First-principles data

When Ge<sub>2</sub>Tc<sub>5</sub>W<sub>2</sub> (space group Cmcm, No. 63) is calculated with DFT-r2SCAN, the atomic volume is 14.6 Å³/atom.

When Ga<sub>2</sub>HgO<sub>4</sub> (space group Pnma, No. 62) is calculated with DFT-r2SCAN, the atomic volume is 11.8 Å³/atom.

We ran DFT-r2SCAN on Co<sub>2</sub>CrMgP<sub>2</sub> (space group P2<sub>1</sub>/m, No. 11) and found that its atomic volume is 12.2 Å³/atom.

We ran DFT-r2SCAN on Al<sub>5</sub>Bi<sub>3</sub>O<sub>12</sub> (space group Ia-3d, No. 230) and found that its atomic volume is 11.5 Å³/atom.

We ran DFT-r2SCAN on pyrite-type copper diselenide and found that its atomic volume is 19.2 Å³/atom. In experiments on CuSe2 (Pnnm), the volume is 19.43 Å³/atom (diffraction).

We ran DFT-r2SCAN on HfLu<sub>3</sub>Pt<sub>4</sub>Sn<sub>4</sub> (space group P-43m, No. 215) and found that its atomic volume is 22.7 Å³/atom.

We ran DFT-r2SCAN on Si8C8H3 (space group P63) and found that its atomic volume is 10.4 Å³/atom.

When CuSSbTe (space group Pnma, No. 62) is calculated with DFT-HSE06, the atomic volume is 25.0 Å³/atom.

We ran r2SCAN+rVV10 on GaHf<sub>4</sub>Sb<sub>2</sub>Sc (space group I4/mcm, No. 140) and found that its atomic volume is 20.4 Å³/atom.

When Hf2TiTc (space group Fm-3m) is calculated with DFT-PBEsol, the atomic volume is 17.8 Å³/atom.

We ran DFT-r2SCAN on BaLa<sub>2</sub>S<sub>2</sub>Si<sub>2</sub> (space group R-3m, No. 166) and found that its atomic volume is 25.8 Å³/atom.

When HgIn2Se4 (space group I-42m) is calculated with DFT-r2SCAN, the atomic volume is 29.1 Å³/atom. Measurements on HgIn2Se4 (I-4) find a volume of 28.00 Å³/atom (diffraction).

When yttrium(III) sulfide (Y<sub>2</sub>S<sub>3</sub>) (space group R-3c, No. 167) is calculated with r2SCAN+rVV10, the atomic volume is 25.2 Å³/atom. Experimentally, Y2S3 (P21/m) has a volume of 23.57 Å³/atom (293 K, diffraction).

When CsLaNi<sub>4</sub>P<sub>4</sub> (space group P4/nmm, No. 129) is calculated with DFT-r2SCAN, the atomic volume is 18.6 Å³/atom.

We ran rev-vdW-DF2 on lead selenide (PbSe) (space group R-3m, No. 166) and found that its atomic volume is 31.7 Å³/atom. In the lab, PbSe (Fm-3m) shows a volume of 28.45 Å³/atom (120 K, diffraction).

We ran DFT-r2SCAN on Al<sub>3</sub>Mg (space group P4/mmm, No. 123) and found that its atomic volume is 17.4 Å³/atom.